- lanthanum diarsenide [P21/c, No. 14]: r²SCAN+rVV10 magnetic moment 0.00 μB per atom
- HfO3Tl2 [Cmcm, No. 63]: r²SCAN+rVV10 enthalpy of formation -2.11 eV atom⁻¹
- ordered Mg0.5Zn0.5Pt [I4/mmm, No. 139]: r²SCAN elastic shear modulus 68 GPa, modulus of elasticity in tension 180 GPa
- MgNa4NiO8Ti2 [P4/mmm, No. 123]: r²SCAN+U enthalpy of formation -2.24 eV atom⁻¹
- NbOsTa2W6 (105) surface [P4/mmm, No. 123]: r²SCAN WF 4.73 eV
- Tl2HgSiS4 [I-42m]: r²SCAN calculated density 6.36 g/cm^3, signed distance to the hull of all other phases (positive above) 34 meV per atom, E_coh per atom 3.18 eV atom⁻¹
- F23IP8Pt2 [Cm, No. 8]: HSE06+D3 calculated smallest valence-to-conduction band separation at the same k-point 4.58 eV, calculated density 3.26 g/cm^3
- Ge4InKSe10 [I-4, No. 82]: the study of doping limits (r²SCAN+rVV10, against HSE06's band edges) n-type pinning energy below the CBM 0.86 eV
- MgCd3Te4 [I-42m]: r²SCAN B0 40 GPa
- BaNb4O6 [P4/mmm, No. 123]: r²SCAN calculated density 6.96 g/cm^3, signed distance to the hull of all other phases (positive above) -3 meV per atom, E_coh per atom 6.74 eV atom⁻¹, electronic density of states at the Fermi level N(EF) 0.21 per eV per atom
- Zn4Be12Se15 [I-43m], (321) surface: r²SCAN+rVV10 surface formation energy 0.92 J m⁻²
- CaAu2HfO4 [P2/m]: r²SCAN calculated density 9.18 g/cm^3, signed distance to the hull of all other phases (positive above) 111 meV per atom, E_coh per atom 5.58 eV atom⁻¹
- Hf3NiPt2 [C2/c, No. 15], neutral Ni-site vacancy: r²SCAN net magnetic moment of the vacancy supercell relative to the pristine supercell 0.00 Bohr magnetons
- Pd5Tl [C2/m, No. 12]: r²SCAN calculated density 12.72 g/cm^3, signed distance to the hull of all other phases (positive above) 37 meV per atom, E_coh per atom 3.89 eV atom⁻¹, electronic density of states at the Fermi level N(EF) 0.91 per eV per atom
- aluminum oxyfluoride (001) surface [Pnma, No. 62]: r²SCAN+rVV10 semilocal IP 8.79 eV, EA (semi-local DFT) 2.65 eV
- DyLiO2 [P21/c, No. 14]: r²SCAN V/N 12.9 A^3/atom [experiment: volume 13.18 Å³/atom (diffraction)]
- Hf15O32Os [P1, No. 1]: HSE calculated band gap with SOC 2.89 eV
- AlZr12Sn2RuO32 [Fmm2]: r²SCAN B0 176 GPa
- O6RbW2 [Cmmm, No. 65]: HSE calculated VBM–CBM gap 0.00 eV
- Cs2O9Ti3Zr [P63/m, No. 176]: r²SCANh enthalpy of formation -3.19 eV atom⁻¹
- MnGa3Nb11WO36 [P1], (110) surface: r²SCAN (remark: may be polar) surface formation energy 0.73 J m⁻²
- HgCdGeS4 [I-4]: HSE06+D3 V/N 22.6 A^3/atom
- Ni2Sb4Te4Th5 [I-4, No. 82]: HSE calculated smallest valence-to-conduction band separation at the same k-point 0.42 eV, calculated band gap with SOC 0.27 eV
- HfMn4Si4Zr3 [Pm, No. 6]: r²SCAN elastic shear modulus 101 GPa, modulus of elasticity in tension 240 GPa
- Te4Zr5 [I4/m, No. 87]: r²SCAN calculated density 7.01 g/cm^3, signed distance to the hull of all other phases (positive above) -21 meV per atom, E_coh per atom 5.13 eV atom⁻¹, electronic density of states at the Fermi level N(EF) 0.62 per eV per atom
- Ni7Pt4Te [I4/mmm, No. 139]: r²SCAN B0 79 GPa
- BaIrSb2 [Cmcm]: r²SCAN V/N 27.5 A^3/atom
- FIr2KP2 [I4/mmm, No. 139]: r²SCAN enthalpy of formation -1.17 eV atom⁻¹
- Cd2Li4P2Se [P-3m1, No. 164]: r²SCAN calculated density 3.87 g/cm^3, signed distance to the hull of all other phases (positive above) 34 meV per atom, E_coh per atom 2.80 eV atom⁻¹
- Al6O48SeSi16Tc [P1, No. 1]: r²SCAN+rVV10 (remark: the magnetic order is undecided) magnetic moment 0.04 μB per atom
- NbRe2Ta2W4 (001) surface [I4/mmm, No. 139]: r²SCAN surface formation energy 3.79 J m⁻²
- MnFeSn4 [P4/m]: r²SCAN enthalpy of formation 0.07 eV atom⁻¹